DFT results

We ran vdW-DF-cx on ordered Hf0.25Zr0.75O2 in Pmm2, No. 25 (biaxial ε∥ = +3%, (001) plane) (remark: doubtful) and found that its mh* (harmonic average over directions) is 1.361 m_0.
When orthorhombic ZnSb (uniaxial strain ∥ [100]: +2%) is calculated with MACE-MPA-0+D3(BJ) (machine-learned potential), the cell volume per atom is 24.5 Å3/atom. When unstrained ZnSb (Pbca) is measured, the volume is 24.41 Å³/atom (diffraction).
When WGeO4 in Pnna is calculated with PBE, the effective mass of electrons is 2.65 m_0.
When OsFeSb3As in Pm (-1.5% uniaxial strain along [010]) is calculated with PBEsol, the cell parameter a is 5.767 angstrom, the length of lattice vector b is 3.072 angstrom, the lattice constant c is 6.436 angstrom, the crystal density is 9.995 g/cm³, the average nearest-neighbor distance ⟨dNN⟩ is 2.474 angstrom and the distance from arsenic to the closest atom in its first coordination shell is 2.377 angstrom.
We ran PBEsol on ScYSi2O7 in C2 and found that its crystal density is 3.759 g/cm³, its average nearest-neighbor distance ⟨dNN⟩ is 1.731 angstrom, its cell parameter a is 6.689 angstrom, its length of lattice vector b is 8.675 angstrom, its lattice constant c is 4.695 angstrom and its conventional-cell β is 101.6 deg.
When LiZn2InSe4 in I-42m, No. 121 (pressurized to 0.5 GPa) is calculated with PBE, the mh* (harmonic average over directions) is 0.330 m_0.
We ran PBEsol on ordered Hf0.5Ti0.5VO4 in Pm, No. 6 and found that its cell volume per atom is 16.6 Å3/atom.
When Ge2SeTe in Cm (+1.5% uniaxial strain along [010]) is calculated with r2SCAN, the cell volume per atom is 26.1 Å3/atom.
When GeSiN2O in P21 is calculated with PET-OMat-S (machine-learned potential), the cell volume per atom is 13.2 Å3/atom.
When Si6C5Ge in P3m1, No. 156 is calculated with revPBE, the calculated band gap Eg is 0.00 eV.
We ran r2SCAN on Y3Si6N11 in P4bm, No. 100 (under biaxial strain of +3% in the (001) plane, other dimensions fixed) and found that its effective mass of electrons is 1.26 m_0.
When NaCuClBr in R3m, No. 160 is calculated with PBE (remark: doubtful), the cell volume per atom is 22.6 Å3/atom.
When ScAl2 in Fd-3m, No. 227 (fixed YAl2 cell) is calculated with PET-OMAD-S (machine-learned potential), the bulk modulus K is 56 GPa.
When TiNbSi4 in P2_1/m, No. 11 (fixed TiVSi4 cell) is calculated with WC, the calculated band gap Eg is 0.00 eV.
When SrC2-II in C2/c (-1% uniaxial strain along [001]) is calculated with LDA, the calculated band gap Eg is 1.86 eV.
We ran PET-MAD-S 1.6 (machine-learned potential) on Zr2CN in R-3m, No. 166 (biaxial ε∥ = +1%, (0001) plane) and found that its strain energy per atom is 3.490 meV atom⁻¹ and its mean biaxial stress (tension positive) is 4.397 GPa.
When a nanosheet of GeSb2Te4 is calculated with LDA (remark: doubtful), the ionization energy is 5.36 eV.
When BaSnO2S in Pm, No. 6 (fixed BaTiO2S cell) is calculated with revPBE, the calculated band gap Eg is 0.00 eV.
When Be2BiCl in P3m1 is calculated with PBE+D3(BJ), the near-Fermi-level density of states (DOS, window half-width ≈ 0.2 eV) is 0.181 states/eV per atom.
When MnSnNSb in P3m1 is calculated with PBEsol (remark: doubtful), the near-Fermi-level density of states (DOS, window half-width ≈ 0.2 eV) is 0.332 states/eV per atom and the spin polarization around the Fermi energy is 13.50 %.
We ran PBE on ordered Ga0.5In0.5As0.5Sb0.5 in Pmm2, No. 25 and found that its softest optical mode frequency at q = 0 (negative if unstable) is 49.92 1/cm.
When PdSO in R3m, No. 160 is calculated with PBE+D3(BJ), the crystal density is 5.339 g/cm³, the average nearest-neighbor distance ⟨dNN⟩ is 2.193 angstrom, the cell parameter a is 3.290 angstrom and the avg. NN distance at the Pd site (6 neighbors) is 2.216 angstrom.
We ran r2SCAN on Sc3InN4 in Pm-3m (at 15 GPa) (remark: without LO-TO splitting) and found that its maximum zone-center phonon frequency (no LO-TO splitting) is 596 1/cm.
We ran PBE+D3(BJ) on BiSbTe3 in P21/m and found that its polycrystalline shear modulus in the Voigt-Reuss-Hill approximation is 23.71 GPa, its E_VRH is 58.56 GPa and its Poisson's ratio (Voigt–Reuss–Hill average) is 0.235.
When GaAlAsP in Pm (-3% uniaxial strain along [010]) is calculated with HSE06@PBE, the calculated band gap Eg is 1.58 eV.
When Ru2FePb in Fm-3m, No. 225 is calculated with AM05, the bulk modulus K is 208 GPa.
When sphalerite (ZnS) (biaxial ε∥ = +1.5%, (001) plane) is calculated with HSE06@PBE, the calculated minimum direct band gap is 3.043 eV. Experimentally, unstrained ZnS (zincblende, F-43m) has a band gap of 3.54 eV (300 K, direct).
When ordered Ge0.25Si0.75O2 in C2, No. 5 (biaxial ε∥ = +1.6%, (001) plane) is calculated with WC, the effective mass of electrons is 0.69 m_0.
When Ga2S2Te in I41md (-3.6% biaxial strain in the (001) plane, other dimensions held) is calculated with PBEsol, the effective mass of electrons is 0.32 m_0.
We ran PBE+D3(BJ) on Sn3ZnO4 in Pmm2 (+3% biaxial strain in the (001) plane, other dimensions held) and found that its calculated minimum direct band gap is 1.902 eV.
We ran HSE06 on YGdO3 in P3m1, No. 156 (remark: doubtful: the k-points may have missed a band edge, or a crossing of bands) and found that its calculated band gap Eg is 5.81 eV.
When rock-salt LaSb in Fm-3m (-2% biaxial strain in the (001) plane) is calculated with PET-OMat-S (machine-learned potential), the cell volume per atom is 33.9 Å3/atom. Measurements on unstrained LaSb (Fm-3m) find a volume of 34.17 Å³/atom (diffraction).